We ran HSEsol on the Al-Mo compound AlMo (C2/m) and found that its cell volume per atom is 14.8 Å³/atom.
When the Mg-Zr-Sc compound Mg6Zr3Sc5 (Amm2) (Amm2 site ordering, fraction of unlike pairs = 25%) is calculated with GGA-PBEsol, the cell volume per atom is 22.8 Å³/atom.
We ran GGA-PBEsol on SmSeF (P4/nmm) and found that its cell volume per atom is 18.5 Å³/atom.
We ran GGA-PBEsol on the Cr-W-Pt compound CrWPt6 (P-6m2) and found that its cell volume per atom is 14.8 Å³/atom.
We ran PET-OMat-S (machine-learned potential) on Pt7Ge (platinum germanide) (Fm-3m) (under uniaxial strain of +2% in the [110] direction) and found that its cell volume per atom is 15.6 Å³/atom.
We ran GGA-PBEsol on the Fe-Pd-Ni compound FePd2Ni6 (C2/m) and found that its cell volume per atom is 11.5 Å³/atom.
When the Fe-Pt-Ni compound FePt3Ni12 (P4/mmm) (at 8 GPa) is calculated with r2SCAN meta-GGA, the cell volume per atom is 11.3 Å³/atom.
When BaCa3S4 (Cmmm) (P2/m order) is calculated with HSE06 hybrid DFT, the cell volume per atom is 25.6 Å³/atom.
We ran GGA-PBEsol on the Fe-Ni-Ag compound FeNiAg2 (P4mm) and found that its cell volume per atom is 13.8 Å³/atom.
We ran GGA-PBEsol on Na2GaH5 (sodium gallium hydride) (P4/mmm) and found that its cell volume per atom is 12.1 Å³/atom.
Measurements on BiFeO3 (R3c) at ambient pressure find a volume of 12.40 Å³/atom (10 K, diffraction). We ran r2SCAN meta-GGA on orthorhombic bismuth iron oxide (at 4 GPa) (remark: not the ground state) and found that its cell volume per atom is 11.8 Å³/atom.
When AgAlS2 (P3m1) is measured, the volume is 18.14 Å³/atom (diffraction). We ran AM05 on AgAlS2 (silver aluminum disulfide) (R3m) and found that its cell volume per atom is 18.2 Å³/atom.
We ran DFT-LDA on C26H8Cl2F14N2O4 (P-1) and found that its cell volume per atom is 10.3 Å³/atom.
When InGa2AlAs4 (indium gallium aluminum arsenide) (Pm) (under uniaxial strain of -0.75% in the [100] direction) is calculated with PET-OMat-S (machine-learned potential), the cell volume per atom is 25.1 Å³/atom.
We ran MACE-MPA-0 (machine-learned potential) on the Fe-Cu compound FeCu2 (Fmmm) (biaxial ε_∥ = +0.75%, (001) plane) (remark: not the ground state) and found that its cell volume per atom is 12.1 Å³/atom.
Experimentally, C28H22O2S4 (P21/c) at ambient pressure has a volume of 10.96 Å³/atom (173 K, diffraction). We ran rVV10 on C28H22O2S4 (P21/c) (at 1 GPa) and found that its cell volume per atom is 9.9 Å³/atom.
When the Mg-Sn compound Mg7Sn (Fm-3m) (biaxial ε_∥ = +3%, (001) plane) is calculated with GGA-PBEsol, the cell volume per atom is 23.0 Å³/atom.
When Bi4Mg2CaSrCs4 (P1) is calculated with GGA-PBEsol, the cell volume per atom is 41.6 Å³/atom.
In experiments on CCl2OS (P21/c), the volume is 22.16 Å³/atom (130 K, diffraction). We ran r2SCAN+D3(BJ) on CCl2OS (P21/c) and found that its cell volume per atom is 21.4 Å³/atom.
We ran GGA-PBEsol on NaLaZr2O6 (sodium lanthanum zirconium oxide) (P4/mmm) and found that its cell volume per atom is 13.7 Å³/atom.
We ran GGA-PBEsol on LiScTe2 (lithium scandium telluride) (Pnnm) and found that its cell volume per atom is 24.6 Å³/atom.
When Ti2GaN (titanium gallium nitride) (P63/mmc) (under uniaxial strain of -0.8% in the [1-100] direction) is calculated with r2SCAN meta-GGA, the cell volume per atom is 12.8 Å³/atom.
When FeTeBr (R3m) is calculated with r2SCAN+rVV10 (remark: not the ground state; doubtful: it relaxed to a cell whose proportions differ from the given one's by over 8%), the cell volume per atom is 25.6 Å³/atom.
We ran PET-MAD-S 1.6 (machine-learned potential) on ZrSi7C3Ge5 (R3m) and found that its cell volume per atom is 17.7 Å³/atom.
When unstrained LaCuO3 (R-3c) is measured, the volume is 11.54 Å³/atom (diffraction). We ran MACE-MPA-0 (machine-learned potential) on LaCuO3 (lanthanum copper oxide) (R-3c) (biaxial ε_∥ = +1%, (0001) plane) and found that its cell volume per atom is 12.0 Å³/atom.
We ran SevenNet-0 (machine-learned potential) on Ga5N4P (I-4m2) (biaxial ε_∥ = -0.5%, (001) plane) and found that its cell volume per atom is 13.4 Å³/atom.
When Ti3NbC2N2 (R-3m) is calculated with r2SCAN meta-GGA, the cell volume per atom is 10.1 Å³/atom.
We ran HSE06 hybrid DFT on TiTa2NiSi4 (titanium tantalum nickel silicide) (Pmm2) (at 6 GPa) and found that its cell volume per atom is 14.0 Å³/atom.
When CdZnTe2 (Pna21) (-1.2% uniaxial strain along [001]) is calculated with r2SCAN meta-GGA, the cell volume per atom is 31.5 Å³/atom.
When CsHgCoH6 (cesium mercury cobalt hydride) (P312) (at 3 GPa) is calculated with MACE-MPA-0 (machine-learned potential), the cell volume per atom is 12.7 Å³/atom.
We ran r2SCAN meta-GGA on PdNi2Si2 (palladium nickel silicide) (I4/mmm) (at 4 GPa) and found that its cell volume per atom is 12.7 Å³/atom.
When PuF3 (plutonium(III) fluoride) (P63/mmc) (under uniaxial strain of +1.6% in the [11-20] direction) is calculated with GGA-PBEsol, the cell volume per atom is 12.8 Å³/atom.